HSE06 run on Cd2HgSeTe2 in Cmc21, Ga substituting for Cd (GaCd), 8.33% Ga-doped finished: calculated widest band gap in the vicinity of the Fermi level = 0.785 eV, calculated energy of the lowest unoccupied state relative to the highest occupied state = 0.000 eV
HSE06 run on KFeCr2O8 in C2/m (remark: not the ground state) finished: calculated widest band gap in the vicinity of the Fermi level = 2.797 eV, calculated energy of the lowest unoccupied state relative to the highest occupied state = 2.797 eV, maximum spin magnetic moment on a single atom = 4.152 Bohr magnetons
HSE06 run on Ga3AlPAs3 in Pmm2, Hg substituting for Al (HgAl), 1/4 substitution finished: calculated widest band gap in the vicinity of the Fermi level = 1.466 eV, calculated energy of the lowest unoccupied state relative to the highest occupied state = 0.000 eV
r2SCAN run on K3NaP2O6F2 in P-3m1, neutral P interstitial, 42-atom cell finished: calculated widest band gap in the vicinity of the Fermi level = 2.180 eV, calculated energy of the lowest unoccupied state relative to the highest occupied state = 1.115 eV
HSE06 run on Sr2AuBiO6 in C2/m, Lu substituting for Sr, 1 in 10 finished: calculated widest band gap in the vicinity of the Fermi level = 2.595 eV, calculated energy of the lowest unoccupied state relative to the highest occupied state = 0.000 eV
GW (G0W0 from r²SCAN) run on cubic InP in F-43m finished: calculated widest band gap in the vicinity of the Fermi level = 1.331 eV, calculated energy of the lowest unoccupied state relative to the highest occupied state = 1.331 eV; vs experiment: band gap 1.35 eV (300 K)
HSE06 run on Cu2CdGeS2Te2 in Fmm2, neutral S self-interstitial (S_i), supercell of 32 atoms finished: calculated widest band gap in the vicinity of the Fermi level = 0.857 eV, calculated energy of the lowest unoccupied state relative to the highest occupied state = 0.857 eV
HSE06 run on CsC2O2 in C2/m (remark: doubtful: it relaxed to a cell whose proportions differ from the given one's by over 8%) finished: calculated widest band gap in the vicinity of the Fermi level = 4.284 eV, calculated energy of the lowest unoccupied state relative to the highest occupied state = 4.284 eV
PBEsol run on Li2MgBr4 in Cmmm, Au substituting for Mg, 1 in 8 finished: calculated widest band gap in the vicinity of the Fermi level = 2.650 eV, calculated energy of the lowest unoccupied state relative to the highest occupied state = 0.275 eV
MVS run on Sc3InGa2N6 in Pm, O substituting for N (ON) (next to 3 Ga and 3 Sc), 1/12 substitution finished: calculated widest band gap in the vicinity of the Fermi level = 1.655 eV, calculated energy of the lowest unoccupied state relative to the highest occupied state = 0.000 eV
PBEsol run on Ga3Al3PAs5 in Pm, neutral missing Ga atom (VGa) (next to 3 As and 1 P), supercell of 24 atoms finished: calculated widest band gap in the vicinity of the Fermi level = 0.906 eV, calculated energy of the lowest unoccupied state relative to the highest occupied state = 0.000 eV
HSE06 run on Rb2ThSnS4 in P2/m finished: calculated widest band gap in the vicinity of the Fermi level = 2.023 eV, calculated energy of the lowest unoccupied state relative to the highest occupied state = 2.023 eV
DD-PBE0 run on LiNbO3-type ZnGeO3 in R3c, Rh substituting for Ge (RhGe), 12.5% Rh-doped (remark: doubtful) finished: calculated widest band gap in the vicinity of the Fermi level = 2.244 eV
LDA run on 2H-AgAlO2, As substituting for Al (AsAl), 25% As-doped finished: calculated widest band gap in the vicinity of the Fermi level = 0.811 eV, calculated energy of the lowest unoccupied state relative to the highest occupied state = 0.811 eV; vs experiment: undoped AgAlO2 (Pna21): band gap 2.83 eV
r2SCAN run on In5Ga3Te4Se4 in Pm, Br substituting for Te (BrTe) (site 4 of 4), 1/8 substitution (remark: doubtful: the moment doesn't fit the electron count, so bands are partly filled on this k-mesh) finished: calculated widest band gap in the vicinity of the Fermi level = 0.388 eV, calculated energy of the lowest unoccupied state relative to the highest occupied state = 0.000 eV
r²SCAN+rVV10 run on Fe3Al2Si3 in P-1, Ru substituting for Al (RuAl) (15-fold site), 1/8 substitution finished: calculated widest band gap in the vicinity of the Fermi level = 0.220 eV, calculated energy of the lowest unoccupied state relative to the highest occupied state = 0.000 eV; vs experiment: undoped Fe3Al2Si3 (P-1): band gap 0.18 eV (polycrystal, Arrhenius plot of resistivity)
HSE06 run on CdO in P63mc finished: calculated widest band gap in the vicinity of the Fermi level = 1.056 eV, calculated energy of the lowest unoccupied state relative to the highest occupied state = 1.056 eV; vs experiment: CdO (Fm-3m): optical gap 2.3 eV (undoped)
vdW-DF2 run on 1T-PtS2 finished: calculated widest band gap in the vicinity of the Fermi level = 0.698 eV, calculated energy of the lowest unoccupied state relative to the highest occupied state = 0.698 eV; vs experiment: band gap 0.95 eV
HISS run on Mg6CdZnO8 in C2/m finished: calculated widest band gap in the vicinity of the Fermi level = 5.512 eV, calculated energy of the lowest unoccupied state relative to the highest occupied state = 5.512 eV
HSE06 run on Cs2NiAs2 in C2/c, Se substituting for As (SeAs), 1/12 substitution finished: calculated widest band gap in the vicinity of the Fermi level = 1.035 eV, calculated energy of the lowest unoccupied state relative to the highest occupied state = 1.035 eV, net spin magnetisation per cell = 1 Bohr magnetons, maximum spin magnetic moment on a single atom = 0.300 Bohr magnetons
vdW-DF2 run on Sr2CaMoO6 in P21/c finished: calculated widest band gap in the vicinity of the Fermi level = 2.356 eV, calculated energy of the lowest unoccupied state relative to the highest occupied state = 2.356 eV; vs experiment: optical gap 2.7 eV (at room temperature, from the onset of optical absorption)
r2SCAN run on Ga3Al5N8 in Pm, Sn substituting for Al (site 3 of 4), 1 in 10 finished: calculated widest band gap in the vicinity of the Fermi level = 3.008 eV, calculated energy of the lowest unoccupied state relative to the highest occupied state = 0.000 eV
HSE06 run on K3H2GeNO3 in P-1, In substituting for Ge, 1 in 4 finished: calculated widest band gap in the vicinity of the Fermi level = 2.579 eV, calculated energy of the lowest unoccupied state relative to the highest occupied state = 1.823 eV, net spin magnetisation per cell = 1 Bohr magnetons, maximum spin magnetic moment on a single atom = 0.532 Bohr magnetons
HSE06 run on CdCoC2O6 in R-3, neutral C on the Cd site (CCd), supercell of 40 atoms finished: calculated widest band gap in the vicinity of the Fermi level = 3.889 eV, calculated energy of the lowest unoccupied state relative to the highest occupied state = 3.889 eV, net spin magnetisation per cell = 12 Bohr magnetons, maximum spin magnetic moment on a single atom = 2.713 Bohr magnetons